Benchmark for LaFeSi (P4/nmm)

Lattice constant a: calculated: r2SCAN 4.081 Å; PBE 4.091 Å; PBEsol 4.046 Å | measured: 4.052 Å (Cu2Sb type); 4.062 Å (PbFCl type)
Lattice constant c: calculated: PBEsol 7.023 Å; PBE 7.218 Å; r2SCAN 7.237 Å | measured: 7.179 Å (Cu2Sb type); 7.16 Å (tetragonal layered 111-type, powder X-ray diffraction)